Simulation summary

* GaHSiSr (P3m1, No. 156), +2.4% biaxial strain parallel to (0001): GGA-PBEsol polycrystalline shear wave velocity 3.177 km/s, elastic Debye temperature θ_D 392.7 K
* ordered HgTe0.25S0.75 (P-43m, No. 215): Stillinger-Weber (force field) polycrystalline shear wave velocity 1.623 km/s, elastic Debye temperature θ_D 180.9 K
* Mg4PbSi (P4/mmm, No. 123): GGA-PBEsol polycrystalline shear wave velocity 2.833 km/s, elastic Debye temperature θ_D 325.5 K
* ordered CdSe0.75S0.25 (P-43m, No. 215): GGA-PBEsol polycrystalline shear wave velocity 1.691 km/s, elastic Debye temperature θ_D 188.4 K
* AlBGa2N4 (P-42m, No. 111), +1.5% biaxial strain parallel to (001): GGA-PBEsol polycrystalline shear wave velocity 5.253 km/s, elastic Debye temperature θ_D 811.9 K
* Br2ClCs3 (P-3m1, No. 164): PET-OMAD-S (machine-learned potential) polycrystalline shear wave velocity 1.422 km/s, elastic Debye temperature θ_D 141.8 K
* MoNb (Pm-3m, No. 221): PET-OMAD-S (machine-learned potential) polycrystalline shear wave velocity 2.429 km/s, elastic Debye temperature θ_D 321.6 K [lab value: Nb0.5Mo0.5 (alloy, bcc, Im-3m): Debye temperature 380 K (calorimetric)]
* Lu3Ni4Sb4Y (P-43m, No. 215): PET-OMAD-S (machine-learned potential) polycrystalline shear wave velocity 2.441 km/s, elastic Debye temperature θ_D 297.9 K
* ordered Sn0.5Ge0.5O2 (I41md, No. 109): PET-OMAD-S (machine-learned potential) polycrystalline shear wave velocity 3.766 km/s, elastic Debye temperature θ_D 566.2 K
* ordered CdSe0.25S0.75 (Cm, No. 8): PET-OMAD-S (machine-learned potential) polycrystalline shear wave velocity 1.780 km/s, elastic Debye temperature θ_D 202.9 K
* ordered In0.5Al0.5N (R3m, No. 160): GGA-PBEsol polycrystalline shear wave velocity 3.701 km/s, elastic Debye temperature θ_D 524.9 K
* ordered BeSe0.25S0.75 (P-43m, No. 215): GGA-PBEsol polycrystalline shear wave velocity 4.602 km/s, elastic Debye temperature θ_D 617.1 K
* C3CaMg2N6 (C2/m, No. 12): PET-OMAD-S (machine-learned potential) polycrystalline shear wave velocity 3.421 km/s, elastic Debye temperature θ_D 502.5 K
* ordered PbSe0.25S0.75 (Pm-3m, No. 221): DFT-LDA polycrystalline shear wave velocity 2.032 km/s, elastic Debye temperature θ_D 228.7 K
* rhombohedral GeTe, +1.5% biaxial strain parallel to (0001): GGA-PBEsol polycrystalline shear wave velocity 2.056 km/s, elastic Debye temperature θ_D 227.3 K [lab value: unstrained GeTe (R3m): transverse speed of sound 1.8 km/s (polycrystal, resonant ultrasound spectroscopy); unstrained GeTe (trigonal, distorted NaCl, R3m): Debye temperature 205 K (calorimetric, 3-D Debye fit to heat capacity, 50 K to room temperature)]
* ClHNa2 (P4/mmm, No. 123): GGA-PBEsol polycrystalline shear wave velocity 3.020 km/s, elastic Debye temperature θ_D 371.2 K
* ordered ZnSe0.5Te0.5 (P-4m2, No. 115), -2.4% biaxial strain parallel to (001): GGA-PBEsol polycrystalline shear wave velocity 2.120 km/s, elastic Debye temperature θ_D 243.3 K
* BaHgO2 (R-3m, No. 166), -1% biaxial strain parallel to (0001): GGA-PBEsol polycrystalline shear wave velocity 1.314 km/s, elastic Debye temperature θ_D 155.5 K
* N4Sc3Zr (Pm-3m, No. 221): GGA-PBEsol polycrystalline shear wave velocity 5.848 km/s, elastic Debye temperature θ_D 855.9 K
* AlBAs2 (R3m), -0.8% biaxial strain in the (0001) plane: GGA-PBEsol polycrystalline shear wave velocity 3.751 km/s, elastic Debye temperature θ_D 472.9 K
* β-BeO: GGA-PBEsol polycrystalline shear wave velocity 6.639 km/s, elastic Debye temperature θ_D 1138 K [lab value: BeO (P63mc): transverse speed of sound 7.3 km/s; BeO (wurtzite, P63mc): Debye temperature 1261.8 K (298 K, from elastic constants, Hill average of single-crystal constants, ultrasonic pulse)]
* F3HNa4 (Pm-3m, No. 221): PET-OMAD-S (machine-learned potential) polycrystalline shear wave velocity 3.496 km/s, elastic Debye temperature θ_D 491.4 K
* CaMgS2 (P4/mmm, No. 123): PET-OMAD-S (machine-learned potential) polycrystalline shear wave velocity 4.078 km/s, elastic Debye temperature θ_D 494.7 K
* AlBaGeH (P3m1, No. 156), -1% biaxial strain parallel to (0001): GGA-PBEsol polycrystalline shear wave velocity 2.905 km/s, elastic Debye temperature θ_D 349.1 K
* ordered NbFeSb0.5As0.5 (P-4m2, No. 115): PET-OMAD-S (machine-learned potential) polycrystalline shear wave velocity 3.052 km/s, elastic Debye temperature θ_D 402.2 K
* ordered Mg0.75Zn0.25O (Cm, No. 8): PET-OMAD-S (machine-learned potential) polycrystalline shear wave velocity 3.417 km/s, elastic Debye temperature θ_D 501.1 K
* ordered K0.25Li0.75Br (Pm-3m, No. 221): PBE+D3 polycrystalline shear wave velocity 2.097 km/s, elastic Debye temperature θ_D 236.4 K
* Mg3PbSe4 (Pm-3m, No. 221): GGA-PBEsol polycrystalline shear wave velocity 2.591 km/s, elastic Debye temperature θ_D 301.8 K
* ScInN2 (P-4m2), +2% biaxial strain in the (001) plane: GGA-PBEsol polycrystalline shear wave velocity 2.886 km/s, elastic Debye temperature θ_D 393.0 K
* LaLuO8V2 (I-4m2, No. 119): DFT-LDA polycrystalline shear wave velocity 2.841 km/s, elastic Debye temperature θ_D 401.5 K
* ordered CdS0.5Te0.5 (P-4m2, No. 115), +0.75% biaxial strain parallel to (001): GGA-PBEsol polycrystalline shear wave velocity 1.660 km/s, elastic Debye temperature θ_D 180.3 K
* ordered Sr0.5Ca0.5WO4 (I-4, No. 82): GGA-PBEsol polycrystalline shear wave velocity 2.226 km/s, elastic Debye temperature θ_D 310.3 K, directionally averaged hole effective mass (harmonic mean) 2.251 m_e